Simulation summary

Q: What does PET-OMat-S (machine-learned potential) give for Ti₂SrBaO₆ (P4/mmm) (1/1 superlattice)?
A: The volume is 12.7 Å³ per atom.

Q: What does PET-MAD-S 1.6 (machine-learned potential) give for Cu2ZnSnSe2S2 (P-4) (2 + 2 superlattice)?
A: The volume is 21.5 Å³ per atom.

Q: What does GGA-PBE give for Sc2TaNbO8 (P-1) (2 + 2 superlattice) (remark: doubtful: it includes the strain energy of another functional's geometry)?
A: The formation energy is -3.10 eV per atom.

Q: What does GGA-PBEsol give for anti-K2NiF4-type Ca₄P₂O?
A: The formation energy is -1.73 eV per atom.

Task: estimate the GGA-PBE result for W₂ZrHfN₄ (P3̄m1) (1/1 superlattice).
Answer: density 12.96 g/cm³, mean distance to the nearest neighbour 2.226 Å, lattice constant a 2.947 Å, lattice constant c 11.81 Å, mean distance from Hf to its 6 nearest neighbours 2.280 Å and mean distance from Zr to its 6 nearest neighbours 2.323 Å

Q: What does GGA-PBE give for antifluorite Mg2Ge (Fm-3m)?
A: The volume is 23.0 Å³ per atom.

Q: What does GGA-PBE give for B₄N₂AsP (R3m) (2/2 superlattice)?
A: The density of states within about 0.4 eV of the Fermi level is 0.049 states/eV per atom.

Q: What does r²SCAN+rVV10 give for a two-dimensional crystal of ZrSSe (two monolayers in the same orientation, sulfur above zirconium)?
A: The calculated smallest direct gap is 1.484 eV.

Task: estimate the GGA-PBE result for In₆N₂P₂SbAs (P3m1) (1/1 superlattice).
Answer: calculated band gap 0.00 eV

Task: estimate the GGA-PBE result for CoMnLa₂SiGe (Pmm2) (1/1 superlattice) (remark: doubtful: it includes the strain energy of another functional's geometry).
Answer: formation energy -0.52 eV per atom

Q: What does LAK give for TiGeSi (F222) (remark: doubtful: it includes the strain energy of another functional's geometry)?
A: The formation energy is -0.31 eV per atom.

Q: What does r²SCAN give for a two-dimensional crystal of InSe (two stacked monolayers, same orientation, selenium over hollow sites)?
A: The ionization energy is 5.91 eV.

Q: What does rev-vdW-DF2 give for a two-dimensional crystal of MoSeTe (two stacked monolayers, same orientation, tellurium over hollow sites) (remark: doubtful)?
A: The electron affinity is 5.02 eV.

Task: estimate the GGA-PBEsol result for Ga₃Al₃P₄As₂ (Cm) (2/2 superlattice).
Answer: mean distance from Ga to its 4 nearest neighbours 2.392 Å and mean distance from Al to its 4 nearest neighbours 2.395 Å

Q: What does LDA give for a two-dimensional crystal of GaSe (bilayer, one layer rotated by 180°, Se at the hollow site)?
A: The ionization energy is 5.60 eV.

Q: What does HSE06@PBE give for a two-dimensional crystal of BiSbSTe₂ (bilayer, one layer rotated by 180°, Te directly above Te) (remark: doubtful)?
A: The electron affinity is 4.08 eV.

Q: What does GGA-PBE give for GaInAl₂P₂As₂ (P3m1) (3/3 superlattice)?
A: The volume is 23.6 Å³ per atom.

Task: estimate the LDA result for a two-dimensional crystal of Sb₂SeTe₂ (parallel bilayer, Se over a deeper Te site of the adjacent layer) (remark: doubtful).
Answer: ionization energy 4.74 eV

Measurements on Pd (Fm-3m) find a volume of 14.75 Å³/atom (diffraction).
Task: estimate the PET-OMat-S (machine-learned potential) result for Pd (Fm3̄m).
Answer: volume 15.3 Å³ per atom

Task: estimate the r²SCAN+rVV10 result for a two-dimensional crystal of TaS₂.
Answer: work function 5.13 eV

Task: estimate the GGA-PBE result for IrNi (Pmmn) (2/2 superlattice).
Answer: volume 12.8 Å³ per atom

Task: estimate the LDA result for Mo₂AsPO (P2/m) (1/1 superlattice).
Answer: density of states within about 0.4 eV of the Fermi level 0.629 states/eV per atom

Q: What does SevenNet-l3i5+D3(BJ) (machine-learned potential) give for Zr₂SSe₃ (P3m1)?
A: The formation energy is -1.39 eV per atom.

Q: What does PET-MAD-S 1.6 (machine-learned potential) give for Hg₂CdZnS₄ (Pm) (1/1 superlattice)?
A: The formation energy is -0.56 eV per atom.

Q: What does PBE+D3 give for AlInGa2N2As2 (Pmm2) (1 + 1 superlattice) (remark: doubtful: it includes the strain energy of another functional's geometry)?
A: The formation energy is -0.16 eV per atom.

Q: What does GGA-PBE give for Mo₃W (P4/mmm)?
A: The lattice constant a is 3.163 Å, the lattice constant c is 6.328 Å, the density is 12.37 g/cm³, the mean distance to the nearest neighbour is 2.738 Å and the mean distance from W to its 8 nearest neighbours is 2.743 Å.

As measured, GaN (phase not stated) has an electron mass of 0.2 m_e (isotropic, conduction band minimum).
Task: estimate the GGA-PBE result for GaN (P6₃/mmc).
Answer: electron effective mass 0.15 electron masses

Q: What does r²SCAN+D3(BJ) give for a two-dimensional crystal of IrO₂ (bilayer, 180° twist, O above subsurface O)?
A: The density of states within about 0.2 eV of the Fermi level is 0.841 states/eV per atom and the binding energy of the two layers is 0.378 J/m².

In experiments on Rb2SnCl6 (Fm-3m), the volume is 28.94 Å³/atom (diffraction).
Task: estimate the GGA-PBEsol result for vacancy-ordered double perovskite Rb2SnCl6 (Fm-3m).
Answer: volume 28.6 Å³ per atom

Task: estimate the GGA-PBE result for PtCo (P4/mmm) (3/3 superlattice).
Answer: formation energy -0.01 eV per atom

Q: What does GGA-PBEsol give for BaSrMnWO6 (R-3m) (2 + 2 superlattice)?
A: The formation energy is -2.52 eV per atom.

Task: estimate the GGA-PBE result for SnPdCuAg (Pm) (remark: doubtful: it includes the strain energy of another functional's geometry).
Answer: formation energy -0.13 eV per atom